Computed values

formula, symmetry, case, functional, remark, result, experimental value
monoclinic PtAuAg2, C2/m, -, DFT (PBEsol), -, density of electronic states g(E) within roughly 0.2 eV on either side of the Fermi level 0.383 states/eV per atom; ⟨v_F⟩ 8.010 10⁵ m/s; G_H 44.62 GPa; isotropic Young's modulus in the Voigt–Reuss–Hill (VRH) scheme 123.2 GPa; VRH Poisson's ratio 0.380; aggregate compressional wave velocity V_P 3.847 km s⁻¹, -
tetragonal TiCo3Al2 (110) surface, P4/mmm, 8.2 Å thin film, MACE-MPA-0 (machine-learned potential), -, surface energy 1.9 J m-2, -
rhombohedral LiLuSe2, R-3m, -, DFT (PBEsol), -, G_H 30.98 GPa; isotropic Young's modulus in the Voigt–Reuss–Hill (VRH) scheme 76.25 GPa; second-order elastic constant C11 106.7 GPa; second-order elastic constant C12 26.91 GPa; second-order elastic constant C13 22.74 GPa; second-order elastic constant C33 73.59 GPa, -
cubic manganese aluminum (MnAl), Pm-3m, "rhenium-on-aluminum substitution, site fraction 1/16", PBEsol+DMFT, -, largest long-lived d-shell local moment in the paramagnetic state 2.631 μB; maximum short-time (τ = 0) d-shell moment 3.009 μB, -
orthorhombic ordered CsFe2Sb0.5P1.5, Amm2, -, PET-OMat-S (machine-learned potential), -, Debye temperature (elastic) 241.8 K, -
Sr2PdO4, Pbam, -, r²SCAN+rVV10, -, computed maximum gap around the Fermi energy 0.843 eV; computed E_gap (HOMO-LUMO) 0.843 eV, -
orthorhombic ScPoBr, Pmmn, -, rVV10, without LO-TO splitting, highest-frequency Γ mode without LO–TO splitting 235 cm⁻¹, -
rhombohedral CaTlInPbBr6, R3, -, mBEEF, doubtful, electron effective mass 1.23 m_e, -
tetragonal ordered Sr0.5Ca0.5Al2Po4, P422, -, PET-MAD-S 1.6 (machine-learned potential), -, shear sound speed (polycrystalline) 1.413 km s⁻¹; Debye temperature (elastic) 142.8 K, -
CaPtZn3, -, "(110) slab, thickness ≈ 10 Å, indexed as {112} in the underlying tetragonal cell, Ba substituted for the outermost Ca", DFT (PBEsol), doubtful, density of electronic states g(E) within roughly 0.2 eV on either side of the Fermi level 0.420 states/eV per atom, -
cubic Y2O3, Ia-3, "Cd substituting for Y (site 1 of 2), 1 in 16", r²SCAN+D3(BJ), -, M_tot per cell 1 μB; maximum local spin moment 0.128 μB, -
trigonal CsAgSnCl6 (11-20) surface, P312, 6.8 Å thin film, hybrid DFT (HSE06), -, electron affinity χ 4.5 eV, -
tetragonal NpSbSe, P4/nmm, "bromine-on-selenium substitution, site fraction 1/8", DFT (PBEsol), -, density of electronic states g(E) within roughly 0.4 eV on either side of the Fermi level 2.080 states/eV per atom; spin polarisation near the Fermi level 89.17 %; M_tot per cell 31.19 μB; maximum local spin moment 3.627 μB, -
ZrTi3Nb3, P21/m, -, DFT (PBEsol), -, lowest optical-branch frequency at the BZ center (negative for an imaginary mode) 36.92 cm⁻¹, -
Ti2W2C3, R3m, "Nb substituting for Ti (3-fold site), 1 in 8", DFT (r2SCAN), -, a 3.056 angstrom; lattice constant c 29.63 angstrom; mean dopant-site bond length (CN = 3) 2.102 angstrom; lattice volume change on a per-atom basis 0.525 %, -
BaPdO3, C2/m, "(100) surface, 4.9 Å film", HISS, -, computed smallest direct gap 4.266 eV, -
monoclinic Mg2La8In, C2/m, -, hybrid DFT (HSE06), doubtful: it includes the strain energy of another functional's geometry, ΔE_f -0.2 eV/atom, -
tetragonal MnAl4 (110) surface, I4/m, 4.4 Å thin film, DFT (PBEsol), -, mean NN distance 2.593 angstrom; height difference between the highest and lowest nuclei in the film 3.262 angstrom; shortest interatomic distance 2.562 angstrom, -
orthorhombic ordered Ba0.5Sr0.5CaZnN2, Amm2, -, hybrid DFT (HSE06), -, density 4.359 g/cm3; mean NN distance 2.082 angstrom; a 5.426 angstrom; lattice parameter b 5.434 angstrom; lattice constant c 12.71 angstrom; Sr–neighbour distance averaged over the 5 closest atoms 2.671 angstrom, -
chalcopyrite cadmium silicon arsenide, I-42d, -, DD-PBE0, -, computed maximum gap around the Fermi energy 1.076 eV; computed E_gap (HOMO-LUMO) 1.076 eV, band gap = 1.55 eV
tetragonal HfTa5Mo4 (101) surface, P4/mmm, 6.3 Å thin film, DFT (r2SCAN), -, E_vac − E_F 3.8 eV, -
monoclinic Mg3CuS2Te2, C2, -, hybrid DFT (HSE06), -, computed band-gap energy 0.0 eV, -
tetragonal TiRhCu2, I4/mmm, -, MACE-MPA-0 (machine-learned potential), without LO-TO splitting, highest-frequency Γ mode without LO–TO splitting 260 cm⁻¹, -
trigonal AcScTeO6, P312, "neutral scandium self-interstitial, 27-atom simulation cell, with respect to the elemental phases", DFT (r2SCAN), -, formation energy E_f -2.5 eV, -
tetragonal Ca5Au4Ge (110) surface, P4/mmm, 10.0 Å thin film, hybrid DFT (HSE06), -, E_vac − E_F 2.9 eV, -
tetragonal HfTe, P4/nmm, "two-dimensional (2D) nanosheet, 2-layer", rVV10, -, computed band-gap energy 0.0 eV, -
tetragonal BaPt4Al4 (101) surface, I4/m, 8.2 Å thin film, optB86b-vdW, -, E_vac − E_F 4.1 eV, -
PdPbF6, R-3m, -, r²SCAN50, -, computed maximum gap around the Fermi energy 6.437 eV; computed E_gap (HOMO-LUMO) 6.437 eV, -
Y8C2Bi3Sb, Amm2, -, hybrid DFT (HSE06), -, mean atomic volume 26 Å^3/atom, -
orthorhombic ordered K0.6Na0.4I (010) surface, Immm, 3.4 Å thin film, hybrid DFT (HSE06), -, computed smallest direct gap 4.728 eV, -
rhombohedral CaNbO3, R3c, -, DFT (PBEsol), -, density of electronic states g(E) within roughly 0.2 eV on either side of the Fermi level 0.332 states/eV per atom; G_H 62.04 GPa; isotropic Young's modulus in the Voigt–Reuss–Hill (VRH) scheme 165.5 GPa; second-order elastic constant C11 295.5 GPa; second-order elastic constant C12 147.6 GPa; second-order elastic constant C13 138.1 GPa, -
tetragonal Co3Zn, P4/mmm, -, PBEsol+SOC, -, density of electronic states g(E) within roughly 0.2 eV on either side of the Fermi level 1.180 states/eV per atom; maximum local spin moment 1.655 μB; maximum absolute local orbital moment 0.087 μB, -